Computed values

An I-on-Te substitution (I(Te)) in ordered CdS0.8Te0.2 (I-4m2, tetragonal) (1 of 5 replaced) was studied in HSE06, where its theoretical widest gap near the Fermi level equals 1.488 eV and its theoretical gap between filled and empty levels equals 0.000 eV. Experiment gives CdS0.8Te0.2 (alloy, wurtzite, P63mc) an optical gap of 2.0 eV (film, direct allowed transition, optical transmission). Within DD-PBE0, beta-Y2Si2O7 (C2/m) is found to have a theoretical widest gap near the Fermi level of 8.126 eV and a theoretical gap between filled and empty levels of 8.126 eV. Within r²SCAN, a P-on-Al substitution (P(Al)) (site 1 of 3) in aluminum tetraoxycarbide (Cmc21, orthorhombic) (12.5% P-doped) is found to have a theoretical widest gap near the Fermi level of 3.229 eV and a theoretical gap between filled and empty levels of 3.229 eV. A Ga-on-vanadium substitution (Ga(V)) in zircon-type scandium vanadate (I41/amd, tetragonal) (1 of 8 replaced) was studied in r²SCAN, where its theoretical widest gap near the Fermi level equals 2.704 eV and its theoretical gap between filled and empty levels equals 0.000 eV. In experiments on undoped ScVO4 (I41/amd), the optical gap is 3.49 eV (77 K, lowest band of the luminescence excitation spectrum).